| compound | symmetry | case | method | remark | V/N [Å³/atom] | measured |
|---|---|---|---|---|---|---|
| Ag₃Cu₃Sn₂ | Amm2 | -0.5% strain applied along the [010] axis | SevenNet-0 (machine-learned potential) | - | 17.0 | - |
| fluorite-type CoSi2 | Fm-3m | +1% biaxial strain in the (001) plane | GFN1-xTB (tight binding) | - | 13.8 | unstrained CoSi2 (Fm-3m): volume 12.87 Å³/atom (diffraction) |
| SnZnO₂ | P4mm | pressure: 1 GPa | PBE+D3(BJ) | - | 15.2 | - |
| AgCu2In | F-43m | at 8 GPa | PET-MAD-S 1.6 (machine-learned potential) | - | 14.5 | - |
| RuCoZr₂Si₈ | P2/m | pressure: 2.5 GPa | WC | - | 15.8 | - |
| ordered Ge₀.₂₅Si₀.₇₅C | Pmm2 | pressure: 1 GPa | r2SCAN+rVV10 | - | 11.2 | - |
| MnGe₃S₂Se₂ | Imm2 | - | GGA-PBE | - | 20.8 | - |
| hcp niobium | - | - | CHGNet 0.3.0 (machine-learned potential) | doubtful: it relaxed to a cell whose proportions differ from the given one's by over 8% | 18.9 | Nb (Im-3m): volume 17.98 Å³/atom (diffraction) |
| KBa₄Sb₃O | I4/mcm | -0.75% (010) biaxial strain | GGA-PBE | - | 36.7 | - |
| ordered Hf₀.₅Zr₀.₅N | P-1 | - | GGA-PBEsol | - | 11.6 | - |
| Cr₃Mn₅O₁₂ | R-3 | - | PBE+U | - | 10.3 | - |
| MnCoAlSi | F-43m | +1.5% strain applied along the [111] axis | PET-OMat-S (machine-learned potential) | - | 11.2 | - |